First-principles data

Q: What does PBE give for AgPdAl2 [Fm-3m]?
A: The lattice constant a is 6.269 Å, the density is 7.232 g/cm³, the mean distance to the nearest neighbour is 2.715 Å and the shortest distance between two atoms is 2.715 Å.

Q: What does PBE+D3(BJ) give for an As_S center (next to 3 Zr) in ZrTiS4 [P-3m1] (on 1 of 16 sublattice sites)?
A: The lattice constant a is 3.497 Å, the lattice constant c is 11.11 Å, the mean distance from the doped site to its 3 nearest neighbours is 2.699 Å and the change in volume per atom is -1.408 %.

Task: estimate the PBE result for LuCoMnSi2 [I-4m2].
Answer: lattice constant a 3.862 Å, lattice constant c 9.892 Å, density 7.766 g/cm³, mean distance to the nearest neighbour 2.442 Å and shortest distance between two atoms 2.306 Å

Task: estimate the PBEsol result for GeHf5N8 [Pm].
Answer: lattice constant a 7.975 Å, lattice constant b 3.470 Å and lattice constant c 8.479 Å

Task: estimate the r2SCAN result for a Cl_Se center in Cd4SeTe3 [Pmm2] (on 1 of 4 sublattice sites).
Answer: lattice constant a 4.607 Å, lattice constant b 9.178 Å, lattice constant c 6.445 Å, mean distance from the doped site to its 4 nearest neighbours 2.857 Å and change in volume per atom 1.492 %

Experiment gives NiSi (Pmmn) a = 3.027 Å (powder XRD, on the paper's own axes).
Q: What does r2SCAN give for NiSi [Pmmn]?
A: The lattice constant a is 2.953 Å, the lattice constant b is 3.282 Å and the lattice constant c is 4.671 Å.

Q: What does PBEsol give for a Cd_Al center (12-fold site) in IrCuAl2 [Cmme] (biaxially strained by +1.2% in the ordered crystal's own (010) plane, 1 out of 16)?
A: The lattice constant a is 5.127 Å, the lattice constant b is 8.089 Å, the lattice constant c is 5.263 Å, the mean distance from the doped site to its 12 nearest neighbours is 2.760 Å and the change in volume per atom is 1.247 %.

Task: estimate the PBEsol result for an Au_Cu center (site 1 of 3) in AgCu5Sn2 [Amm2] (10% Au-doped).
Answer: lattice constant a 4.316 Å, lattice constant b 5.752 Å, lattice constant c 9.743 Å, mean distance from the doped site to its 12 nearest neighbours 2.802 Å and change in volume per atom 3.335 %

Experiment gives TiSi (Pnma) a density of 4.21 g/cm³ (X-ray).
Task: estimate the PBE result for TiSi [Fm-3m].
Answer: lattice constant a 5.096 Å, density 3.812 g/cm³, mean distance to the nearest neighbour 2.548 Å and shortest distance between two atoms 2.548 Å

Q: What does PBE+D3(BJ) give for Ge2CO2 [I-4m2] (ε_biaxial = -0.5%, strain plane (001) in the ordered-cell basis)?
A: The lattice constant a is 3.115 Å and the lattice constant c is 12.61 Å.

Experimentally, MnCr2O4 (Fd-3m) has a = 8.436 Å (spinel).
Task: estimate the PBE result for spinel MnCr2O4.
Answer: lattice constant a 8.462 Å

Experiment gives Sr2VO4 (I4/mmm) a = 3.834, c = 12.587 Å (K2NiF4 type, 200 K, neutron powder diffraction).
Q: What does PBEsol give for α-Sr2VO4?
A: The lattice constant a is 3.777 Å and the lattice constant c is 12.56 Å.